Computed values

| crystal | symmetry | method | result | experimental value |
|---|---|---|---|---|
| KMnO2 | #31 | r²SCAN+U+rVV10 | net moment 0.00 μB per atom | - |
| Cs2MnCl6 | Fm-3m | r²SCAN+U | largest atomic moment 3.18 μB; magnetisation 0.00 T; lead of parallel spins over the best other order -1 meV per magnetic atom | - |
| Ta5Re2Ni2C3 | #139 | r²SCAN | volume 12.8 Å³ per atom | - |
| MoB2O6 | #31 | r²SCAN | volume 12.0 Å³ per atom | - |
| RbPdAuCl4 | #14 | r²SCAN | calculated least direct gap 1.69 eV | - |
| BaMoO3Cl2 | #1 | r²SCAN+rVV10 | net moment 0.00 μB per atom | - |
| SrCaFeH6 | #216 | GGA-PBE | energy of formation -0.52 eV per atom | - |
| Mg3BN3 | #167 | r²SCAN | energy of formation -0.93 eV per atom | - |
| SrV2F6 | P-31m | r²SCAN | density 3.81 g/cm³; energy above competing phases 25 meV/atom; cohesive energy 5.24 eV/atom | - |
| CsAuTe | Pmma | r²SCAN | energy of formation -0.83 eV per atom | - |
| SnBr2 | #225 | r²SCAN+rVV10 | energy of formation -0.74 eV per atom | SnBr2 (Pnma): formation enthalpy -63.6 kcal/mol (single crystal, 298 K) |
| CeOCl | #129 | the Hubbard-I limit (on PBEsol, with multiplets scaled to measurement) | f ion's valence in the Hubbard-I limit 3; energy to bring an electron from the filled bands into the f shell, in the Hubbard-I limit 6.9 eV | - |